Simulation summary

WAsBr [P-3m1] by MS2 => density of states within about 0.4 eV of the Fermi level 0.204 states/eV per atom
BiSbTe3 [#166] by PET-OMAD-S+D3(BJ) (machine-learned potential) => volume 31 Å³/atom
Zr2Al3C4 [#194] by MACE-MPA-0 (machine-learned potential) => volume 12 Å³/atom
TiTaNb2N4 [P3m1], +3% biaxial strain in the (0001) plane by DFT (LDA) => density of states within about 0.2 eV of the Fermi level 0.333 states/eV per atom
Li2O [#224] by MACE-MPA-0 (machine-learned potential) (remark: without LO-TO splitting) => highest zone-center phonon frequency 719 cm-1; vs observed: Li2O (antifluorite, Fm-3m): highest zone-centre phonon = 520 cm⁻¹ (powder, Raman spectroscopy)
cubic perovskite LaAlO3, (111) in-plane biaxial strain of -2% by PET-OMAD-S (machine-learned potential) => energy relative to the unstrained cell 12.39 meV/atom, mean in-plane stress, positive in tension -9.528 GPa
PbSnTe2 [#51], (001) in-plane biaxial strain of -1% by DFT (r2SCAN) => volume 34 Å³/atom
A-type Y2O3 [P-3m1] by PBE0@PBE => calculated band gap 6.7 eV; vs observed: Y2O3 (Ia-3): band gap = 5.6 eV (approximate value)
wurtzite ZnS, +2.4% strain applied along the [11-20] axis by PW91 (remark: without LO-TO splitting) => highest zone-center phonon frequency 323 cm-1; vs observed: unstrained ZnS (F-43m): highest zone-centre phonon = 276.9 cm⁻¹ (inelastic neutron scattering at room temperature)
In2AlN3 [#164], at p = 8 GPa by DFT (LDA) => mean electron effective mass 0.27 m_e
TiMoC [#160] by DFT (PBE) => resistivity times mean free path, ρλ (in the basal plane) 14.69 10⁻¹⁶ Ω m², resistivity times mean free path, ρλ (along c) 12.00 10⁻¹⁶ Ω m²
SiO2 [P6222], at 2.5 GPa by PBE+D3(BJ) => mean electron effective mass 0.53 m_e; vs observed: SiO2 (amorphous): electron mass = 0.5 m_e (film, tunnelling effective mass, thermally grown thin oxide, Fowler-Nordheim tunnelling)
3R-MoS2, at p = 2 GPa by PBE+D3(BJ) => change in volume -3.439 %
GeBiSbTe4 [#166], -1% strain applied along the [1-100] axis by rVV10 => mean transverse strain 0.258 %
Cd2SbCl [R-3m] by PET-OMAD-S (machine-learned potential) => elastic constant C11 38.40 GPa, elastic constant C12 55.84 GPa, elastic constant C13 36.17 GPa, elastic constant C33 54.80 GPa, elastic constant C44 1.82 GPa
Sc3Ga2AlN6 [#12] by PET-MAD-S 1.6 (machine-learned potential) => shear modulus (Hill average) 132.0 GPa, Young's modulus (Hill average) 328.0 GPa
YbMg2SbBi [#156], -0.75% strain applied along the [0001] axis by SevenNet-l3i5 (machine-learned potential) => lowest optical phonon at the zone centre (negative if imaginary) 52.47 cm⁻¹
NaBa3N [#194] by DFT (PBEsol) => volume 41 Å³/atom
WSe2 [#160], lattice fixed to that of WS2 by rev-vdW-DF2 => shear modulus (Hill average) 71.41 GPa, Young's modulus (Hill average) 177.8 GPa, elastic constant C11 287.1 GPa, elastic constant C12 67.59 GPa, elastic constant C13 58.21 GPa; vs observed: WSe2 (P63/mmc): Young's modulus = 258.6 GPa (monolayer)
TlPbI2Br [#123], at p = 1.5 GPa by DFT (PBEsol) => calculated smallest direct gap 0.807 eV
SrTi2SnO6 [#123] by mBJ => calculated smallest direct gap 1.518 eV
GaAl2B3N6 [#156] by DFT (PBEsol) => hole mass (harmonic mean over directions) 0.703 m_e
NiPt [R-3m] by DFT (PBEsol) => density of states within about 0.2 eV of the Fermi level 1.477 states/eV per atom, mean Fermi velocity 3.328 10⁵ m/s, spin polarisation near the Fermi level -63.84 %, largest spin moment on one atom 0.770 μB; vs observed: Ni0.5Pt0.5 (alloy, Fm-3m): ordered moment = 0.28 μB (for Ni, magnetic diffuse neutron scattering)
L10 PtZn, (001) in-plane biaxial strain of -1% by PET-OMat-S (machine-learned potential) => lowest optical phonon at the zone centre (negative if imaginary) 148.4 cm⁻¹